First-principles data

With DFT-PBEsol, we obtain for Pd substituting for Co (12-fold site) in GdCo9Si2 [I41/amd] (1 in 18) a unit cell dimension a of 9.607 angstrom, a unit cell dimension c of 6.200 angstrom, an average distance from the dopant site to its 12 nearest neighbors of 2.613 angstrom and a change in average atomic volume of 1.714 %.

Calculations on the neutral Sb vacancy in Rh4Sn3Sb [Pm, #6] (32-atom supercell, referenced to the pure elements) with PET-OMAD-S (machine-learned potential) yield a formation enthalpy of 3.83 eV.

With DFT (r2SCAN), we obtain for vanadium on the Fe site in L12-ordered Fe3Pt (1/24 substitution) (remark: doubtful) an average DOS within approximately ±0.4 eV of the Fermi level of 0.809 states/eV per atom, an electron spin polarization in an energy window around E_F of -68.83 %, a total magnetic moment per cell of 66.16 Bohr magnetons and a maximum local spin moment of 2.969 Bohr magnetons.

Calculations on gamma-Ni31Si12 with hybrid DFT (HSE06) yield an average DOS within approximately ±0.4 eV of the Fermi level of 0.394 states/eV per atom.

Calculations on the (010) surface of WMoGeSi3 [Cmcm] (11.9 Å film) with hybrid DFT (HSE06) yield a calculated energy band gap of 0.00 eV.

Calculations on the ScZrRu2(110) surface [Fm-3m, #225] (d_slab = 9.0 Å) with DFT (r2SCAN) yield a mean distance to the closest neighbouring atom of 2.703 angstrom, a slab thickness d between the centres of the outermost atoms of 6.989 angstrom and a minimum nearest-neighbour distance of 2.671 angstrom.

Calculations on the neutral Sc vacancy (site 2 of 3) in Sc2InN3 [P4/mmm, #123] (48-atom supercell, referenced to the pure elements) with DFT-PBEsol yield a formation enthalpy of 9.29 eV.

With PET-OMat-S (machine-learned potential), we obtain for Mg4GaSn5 [P4/mmm] a C44 of 7.82 GPa, a Poisson's ratio from the Hill-averaged bulk and shear moduli of 0.394, a longitudinal sound speed in the polycrystalline material of 3.358 km s⁻¹, a speed of sound (shear waves, polycrystal) of 1.404 km s⁻¹ and a Debye temperature derived from elastic moduli of 163.7 K.

Calculations on Al3InGa4P6Sb2 [Pm, #6] with PET-OMat-S (machine-learned potential) yield a volume of 23.6 Å³/atom.

Calculations on the La3AuAg3(100) surface [Imm2, #44] (d_slab = 7.4 Å) with vdW-DF-cx yield an average DOS within approximately ±0.2 eV of the Fermi level of 0.877 states/eV per atom.

With DFT (r2SCAN), we obtain for Ag on the Ni site in Ru3NiAl4 [Pmmm, #47] (1/4 substitution) a unit cell dimension a of 3.030 angstrom, a b-axis length of 4.149 angstrom, a unit cell dimension c of 8.351 angstrom, an average distance from the dopant site to its 14 nearest neighbors of 2.778 angstrom and a change in average atomic volume of 1.575 %.

Calculations on RbCl3 [P-1, #2] with PET-OMat-S (machine-learned potential) yield a VRH shear modulus G of 1.40 GPa, a VRH-averaged elastic modulus E of 3.68 GPa, a Poisson's ratio from the Hill-averaged bulk and shear moduli of 0.313, a longitudinal sound speed in the polycrystalline material of 1.673 km s⁻¹, a speed of sound (shear waves, polycrystal) of 0.873 km s⁻¹ and a Debye temperature derived from elastic moduli of 82.83 K.

Calculations on the Cu5Sb(010) surface [C2/m, #12] (d_slab = 5.6 Å) with SevenNet-0 (machine-learned potential) yield a surface energy per unit area of 1.00 J/m^2.

With HISS, we obtain for the PbO2(110) surface [C2/m, #12] (d_slab = 8.8 Å) a conduction band minimum below the vacuum level of 6.52 eV.

With PET-OMat-S (machine-learned potential), we obtain for the NaPrTiO4(100) surface [P4/nmm, #129] (d_slab = 3.7 Å) a surface energy per unit area of 0.64 J/m^2.

Calculations on InGaSb2 [P4/mmm, #123] with DFT (r2SCAN) yield an average DOS within approximately ±0.4 eV of the Fermi level of 0.546 states/eV per atom and a formation energy referenced to the Fm-3m phases of InSb and GaSb of 32.65 meV/atom.

Calculations on Pb on the Bi site in CsBiO2 [C2/c, #15] (1/8 substitution) with GW (G0W0 from r²SCAN) yield a calculated largest energy gap near the Fermi level of 1.871 eV and a calculated energy gap between occupied and unoccupied states of 1.802 eV.

Calculations on the neutral Cd vacancy (site 8 of 8) in Cd4SeTe3 [Pm, #6] (32-atom supercell) with DFT (r2SCAN) yield an average nearest-neighbor outward relaxation at the defect site of -0.247 angstrom and a max. displacement of host atoms of 0.346 angstrom.

Calculations on Se on the As site (site 3 of 4) in In3Ga3P2As4 [P1, #1] (1/8 substitution) with DFT (LDA) (remark: doubtful: it includes the strain energy of another functional's geometry) yield a substitutional energy of -0.12 eV.

Calculations on Ta on the Ge site in chalcopyrite ZnGeAs2 (6.25% Ta doping) with DFT (r2SCAN) yield a total magnetic moment per cell of 1 Bohr magnetons and a maximum local spin moment of 0.513 Bohr magnetons.

Calculations on Ta on the Ca site in CaGa4O7 [C2/c, #15] (1/4 substitution) with DFT (r2SCAN) yield a substitutional energy of 6.22 eV.

Calculations on As on the Sn site in SrSnO3 [Imma, #74] (1/6 substitution) with DFT (r2SCAN) yield a calculated largest energy gap near the Fermi level of 1.573 eV and a calculated energy gap between occupied and unoccupied states of 0.000 eV. In experiments on undoped SrSnO3 (Pnma), the band gap is 4.1 eV.

With DFT-PBEsol, we obtain for TiMnFeAl [F-43m, #216] an incompressibility of 189 GPa.

With DFT-PBEsol, we obtain for K2CdGeSe4 [I-42m, #121] a C13 of 9.79 GPa, a C33 of 71.81 GPa, a C44 of 8.47 GPa, a Poisson's ratio from the Hill-averaged bulk and shear moduli of 0.279, a longitudinal sound speed in the polycrystalline material of 2.979 km s⁻¹ and a speed of sound (shear waves, polycrystal) of 1.650 km s⁻¹.